Simulation summary

## NaCuTe in No. 62
HSE06 results
volume: 22.3 Å³/atom
experimental value: NaCuTe (P4/nmm): volume 22.73 Å³/atom (diffraction)

## RbYO₂ in No. 194
r2SCAN+rVV10 results
density: 5.09 g/cm³
energy above competing phases: -135 meV/atom
cohesive energy: 5.74 eV/atom

## Sr₃SiO in No. 20
HSE06 results
calculated band gap: 0.97 eV
experimental value: Sr3SiO (Pnma): optical gap 0.84 eV (from a Tauc plot for a direct gap, at room temperature, by diffuse reflectance, on a pressed powder)

## Na₅(HPO₄)(PO₄) in No. 8
r2SCAN results
electronic permittivity: 2.19
lowest optical vibration at Γ: 22 cm⁻¹
highest vibration at Γ, with the longitudinal shift: 3434 cm⁻¹
mean frequency of the polar vibrations: 39 cm⁻¹